With PET-MAD-S 1.6 (machine-learned potential), we obtain for tetragonal MgAgYLa (P4mm, No. 99) (remark: doubtful: it relaxed to a cell whose proportions differ from the given one's by over 8%; without LO-TO splitting) an ω<sub>max</sub>(Γ) of 206 1/cm. Calculations on rhombohedral ZnCd<sub>2</sub>BeS<sub>4</sub> (R3m, No. 160) (-1.2% uniaxial strain along [11-20]) with DFT-PBEsol yield an average volume per atom of 20.4 Å³/atom. Calculations on trigonal LaCaNaBr<sub>6</sub> (P3, No. 143) with HISS yield an average volume per atom of 28.1 Å³/atom. Calculations on monoclinic HgZn<sub>2</sub>CdSeTe<sub>3</sub> (Cm, No. 8) with DFT-r2SCAN yield an average volume per atom of 30.2 Å³/atom. With MACE-MPA-0 (machine-learned potential), we obtain for orthorhombic MoHf<sub>2</sub> (Cmcm, No. 63) (-1% uniaxial strain along [010]) a lowest zone-center optical phonon frequency (negative if imaginary) of 70.24 1/cm. With DFT-PBEsol, we obtain for Ag2AuSn2 (P3m1) (at 3 GPa) an average volume per atom of 20.7 Å³/atom. Calculations on tetragonal Li<sub>3</sub>NaTe<sub>2</sub> (P-4m2, No. 115) with DFT-PBEsol yield an elastic tensor component C<sub>13</sub> of 16.03 GPa, an elastic tensor component C<sub>33</sub> of 43.45 GPa, an elastic tensor component C<sub>44</sub> of 12.89 GPa, a ν<sub>H</sub> of 0.268, a longitudinal sound speed in the polycrystalline material of 3.611 km s⁻¹ and a shear sound speed (polycrystalline) of 2.032 km s⁻¹. With HSEsol, we obtain for monoclinic Ir<sub>6</sub>TiHfSc<sub>4</sub> (C2/m, No. 12) (-0.5% biaxial strain in the (100) plane) an average volume per atom of 15.9 Å³/atom. Calculations on rhombohedral Ga<sub>4</sub>B<sub>3</sub>As<sub>7</sub> (R3m, No. 160) with DFT (LDA) (remark: doubtful: the gap is so narrow that the bands may be inverted) yield a hole conductivity effective mass (directional harmonic mean) of 0.124 m₀. Calculations on MgZr3N (Pmmm) (-3.6% uniaxial strain along [100], other dimensions held) with DFT-HSE06 yield a theoretical E<sub>g</sub> of 0.00 eV. Calculations on tetragonal Pd<sub>3</sub>Pt<sub>2</sub> (I4/mmm, No. 139) (+1% biaxial strain in the (110) plane) with rev-vdW-DF2 yield an electronic density of states near the Fermi level (within about 0.2 eV) of 1.937 states/eV per atom. With PET-MAD-S 1.6 (machine-learned potential), we obtain for Ta2Pd (I4/mcm) (remark: without LO-TO splitting) an ω<sub>max</sub>(Γ) of 329 1/cm. With DFT-r2SCAN, we obtain for hexagonal AlAuZr (P-6m2, No. 187) an average volume per atom of 18.5 Å³/atom. Calculations on hexagonal TlHf<sub>2</sub>N (P6<sub>3</sub>/mmc, No. 194) with MS1 yield an electronic density of states near the Fermi level (within about 0.2 eV) of 0.384 states/eV per atom. Calculations on cubic AgLu<sub>2</sub>Mg (Fm-3m, No. 225) with DFT-r2SCAN (remark: doubtful: two programs disagree under PBEsol) yield an electrical resistivity at 300 K of 24.5 μΩ cm. Calculations on tetragonal CaNaAsO<sub>4</sub> (I-4, No. 82) with SevenNet-l3i5 (machine-learned potential) (remark: without LO-TO splitting) yield an ω<sub>max</sub>(Γ) of 793 1/cm. Calculations on rhombohedral Zr<sub>3</sub>N<sub>2</sub> (R-3m, No. 166) with DFT-HSE06 yield a lowest zone-center optical phonon frequency (negative if imaginary) of 104.9 1/cm. Calculations on cubic AlCuNiTi (F-43m, No. 216) with DFT-PBEsol yield an elastic tensor component C<sub>44</sub> of 108.6 GPa, a ν<sub>H</sub> of 0.318, a longitudinal sound speed in the polycrystalline material of 6.306 km s⁻¹, a shear sound speed (polycrystalline) of 3.261 km s⁻¹ and a Θ<sub>D</sub> (elastic) of 465.0 K. Calculations on tetragonal Zn<sub>4</sub>SeSPo<sub>2</sub> (I-4, No. 82) (+2% uniaxial strain along [110]) with DFT-HSE06 yield an average volume per atom of 26.5 Å³/atom. Calculations on monoclinic ScSr<sub>2</sub>SbO<sub>6</sub> (C2/m, No. 12) with MACE-MPA-0 (machine-learned potential) yield a ΔH<sub>f</sub> of -2.86 eV/atom. With DFT-PBEsol, we obtain for LaAu2Cd2 (I4/mmm) a density ρ of 11.08 g/cm^3, a mean distance to the closest neighbouring atom of 2.862 angstrom, an a-axis lattice constant of 4.167 angstrom and a mean distance between the cadmium site and the 8 closest atoms of 2.890 angstrom. Calculations on Si3C (P-3m1) (+3% uniaxial strain along [11-20]) with HSE12s (remark: without LO-TO splitting) yield an ω<sub>max</sub>(Γ) of 783 1/cm. Calculations on tetragonal W<sub>6</sub>Nb<sub>4</sub>MoTa (I4/mmm, No. 139) with DFT-r2SCAN yield an average volume per atom of 16.6 Å³/atom. Calculations on Au8Sn (I4/mmm) with HSE03 yield a theoretical E<sub>g</sub> of 0.00 eV. Calculations on rhombohedral Cd<sub>5</sub>Mg<sub>2</sub>STe<sub>6</sub> (R3m, No. 160) (-1.2% biaxial strain in the (0001) plane) with DFT-HSE06 yield an average volume per atom of 32.8 Å³/atom. Calculations on tetragonal PdTiZr (P4/nmm, No. 129) with HSE03 yield an electronic density of states near the Fermi level (within about 0.2 eV) of 0.664 states/eV per atom. Calculations on tetragonal ZrTe (P4/nmm, No. 129) (+2.4% biaxial strain in the (001) plane) with PET-OMAD-S+D3(BJ) (machine-learned potential) yield an average volume per atom of 23.4 Å³/atom. Experimentally, unstrained ZrTe (P-6m2) has a volume of 23.68 Å³/atom (diffraction). With DFT-r2SCAN, we obtain for rhombohedral ZnBe<sub>3</sub>S<sub>2</sub>Se<sub>2</sub> (R3m, No. 160) (-1.5% biaxial strain in the (0001) plane) a strain perpendicular to the (0001) plane of 0.655 %. With DFT-HSE06, we obtain for trigonal Bi<sub>2</sub>SnZnK<sub>2</sub> (P3m1, No. 156) (remark: without LO-TO splitting) an ω<sub>max</sub>(Γ) of 175 1/cm. Calculations on trigonal Zn<sub>2</sub>CdBe<sub>3</sub>S<sub>6</sub> (P3m1, No. 156) with DFT-PBEsol (remark: without LO-TO splitting) yield an ω<sub>max</sub>(Γ) of 627 1/cm. With DFT-PBEsol, we obtain for cubic TaAlPb<sub>2</sub>O<sub>6</sub> (Fm-3m, No. 225) (-3% biaxial strain in the (001) plane) a lowest zone-center optical phonon frequency (negative if imaginary) of -106.7 1/cm. With DFT (LDA), we obtain for tetragonal AgRuZrMg (P4mm, No. 99) an electronic density of states near the Fermi level (within about 0.2 eV) of 0.558 states/eV per atom and an average v<sub>F</sub> of 4.039 10⁵ m/s.